We ran HSE06 on K₂YSbS₄ (space group P2/m, monoclinic) and found that its calculated widest band gap in the vicinity of the Fermi level is 2.211 eV and its calculated HOMO-LUMO gap is 2.211 eV.
We ran DD-PBE0 on a neutral Mg vacancy in RbMgBi (space group P4/nmm) (24-atom cell) and found that its calculated widest band gap in the vicinity of the Fermi level is 0.387 eV and its calculated HOMO-LUMO gap is 0.000 eV.
When the neutral strontium vacancy in SrCaSSe (space group R3m, rhombohedral) (28 atoms per supercell) is calculated with HSE06, the calculated widest band gap in the vicinity of the Fermi level is 2.957 eV, the calculated HOMO-LUMO gap is 0.073 eV, the net spin magnetization integrated over the cell is 2 μB and the maximum spin magnetic moment on a single atom is 0.422 μB.
When SnGeTe2 (space group Cm) is calculated with PBE0-1/3+SOC (remark: doubtful: the k-mesh, or the interpolation on it, may be too coarse), the calculated widest band gap in the vicinity of the Fermi level is 1.292 eV and the calculated HOMO-LUMO gap is 1.292 eV.
When a germanium-for-oxygen substitution in BaWO₄ (barium tungsten oxide) (space group C2/c, monoclinic) (1 out of 16) is calculated with r²SCAN+rVV10, the calculated widest band gap in the vicinity of the Fermi level is 1.547 eV and the calculated HOMO-LUMO gap is 1.194 eV.
When the neutral tungsten vacancy (6-fold site) in YAgW₂O₈ (space group C2/m, monoclinic) (24 atoms per supercell) is calculated with HSE06, the calculated widest band gap in the vicinity of the Fermi level is 1.700 eV, the calculated HOMO-LUMO gap is 1.700 eV, the net spin magnetization integrated over the cell is 2 μB and the maximum spin magnetic moment on a single atom is 0.632 μB.
When Pb2Sn8Se5Te5 (space group P1) is calculated with HSE06, the calculated widest band gap in the vicinity of the Fermi level is 0.306 eV and the calculated HOMO-LUMO gap is 0.306 eV.
When In₂Al₂P₃As (space group Cmm2, orthorhombic) is calculated with r²SCAN+rVV10, the calculated widest band gap in the vicinity of the Fermi level is 1.567 eV and the calculated HOMO-LUMO gap is 1.567 eV.
When Pb substituting for Al in In3AlPAs3 (space group Pm) (1 in 4) is calculated with HSE06, the calculated widest band gap in the vicinity of the Fermi level is 0.309 eV and the calculated HOMO-LUMO gap is 0.000 eV.
When a phosphorus-for-oxygen substitution (4-fold site) in CaIrO3-type magnesium metagermanate (1 out of 18) is calculated with HSE06, the calculated widest band gap in the vicinity of the Fermi level is 1.960 eV, the calculated HOMO-LUMO gap is 1.960 eV, the net spin magnetization integrated over the cell is 1 μB and the maximum spin magnetic moment on a single atom is 0.458 μB. Experiment gives undoped MgGeO3 (Pbca) an optical gap of 5.68 eV (polycrystal, 295 K, diffuse reflectance).
We ran HSE06 on c-boron nitride and found that its calculated widest band gap in the vicinity of the Fermi level is 5.800 eV and its calculated HOMO-LUMO gap is 5.800 eV. As measured, it has a band gap of 6.17 eV (zincblende).
We ran DD-RSH-CAM on the neutral sulfur vacancy (next to 3 Cd and 1 Zn) in CdZn₃S₂Te₂ (space group P3m1, trigonal) (32 atoms per supercell) and found that its calculated widest band gap in the vicinity of the Fermi level is 1.437 eV and its calculated HOMO-LUMO gap is 1.437 eV.